cubic spinel germanium nitride, C$_{\mathrm{N}}$ defect, 1 out of 16 by GGA-PBEsol (remark: doubtful) → M$_{tot}$ per cell 0.500 μ_B, largest on-site spin moment 0.130 μ_B
NbTaO$_5$(010) [P2$_1$/m, no. 11], thickness t = 3.8 Å by r2SCAN+D3(BJ)-ATM → ionization energy 7.06 eV
Cd6SSe3Te2 [P3m1], neutral Se-on-Cd antisite (site 1 of 6), 36-atom cell, from the pure elements by GGA-PBEsol → ΔE$_f$ 3.11 eV
In [Cmce], (001) surface, 7.6 Å film by GGA-PBE (remark: doubtful) → density of electronic states g(E) within roughly 0.2 eV on either side of the Fermi level 0.441 states/eV per atom
RuBiO$_3$ [R3c, no. 161], Ge$_{\mathrm{Bi}}$ defect, 1 out of 6 by GGA-PBE → a 5.729 Å, c lattice constant 13.03 Å, average nearest-neighbor distance at the 6-coordinate dopant site 2.264 Å, change in average atomic volume -0.037 %
tetragonal lead tungstate by GGA-PBEsol → computed E$_g$ 3.07 eV [experimental value: optical gap 4.3 eV (exciton peak from polarized reflectivity)]
SnGe$_2$(100) [C2/m, no. 12], H-terminated 18.9 Å slab by GGA-PBEsol (remark: doubtful) → vacuum work function 4.24 eV
PtSnSe$_4$, isolated sheet by GGA-PBEsol (remark: doubtful) → electron effective mass 0.76 m₀